First-principles data

| formula | space group | system | theory | remark | result | experiment |
|---|---|---|---|---|---|---|
| Pd₃CoPtNi₅ | Pm | biaxially strained by -1.5% in the (001) plane | BEEF-vdW | - | net spin moment 0.62 μ_B/atom | - |
| Ge₂S₃Se | Pm | - | N12 | doubtful: the gap is so narrow that the bands may be inverted | electron effective mass m* 0.47 m_e | - |
| wolframite-type GaTaO4 | P2/c | - | DFT (PBEsol) | doubtful | orientationally averaged effective hole mass (harmonic average) 2.071 m_e | - |
| C54 TiGe₂ | - | uniaxial strain ∥ [010]: -1.5% | DFT (PBEsol) | - | volume 15.3 A^3/atom | unstrained TiGe2 (Fddd): volume 15.97 Å³/atom (diffraction) |